Within PBEsol, defect chalcopyrite MnGa2Se4 (under biaxial strain of -2.4% in the (001) plane) (remark: without LO-TO splitting) is found to have a highest optical phonon frequency at Γ of 252 cm^-1. Measurements on unstrained MnGa2Se4 (I-4) find a highest zone-centre phonon of 255.3 cm⁻¹ (single crystal, 295 K, polarised Raman).
trigonal Y3BiSe4F4 [P3m1, trigonal] was studied in r2SCAN+rVV10+SOC, where its hole conductivity effective mass (directional harmonic mean) equals 0.660 mₑ and its ΔE_mix vs. P3m1 BiSeF and P3m1 YSeF equals -12.50 meV/atom.
LiNi7 [Fm-3m] was studied in HSE06, where its average volume per atom equals 11.0 Å^3/atom.
Within WC, AgSn5 [Cmmm] is found to have a density of states within about 0.2 eV of the Fermi energy of 0.503 states/eV per atom.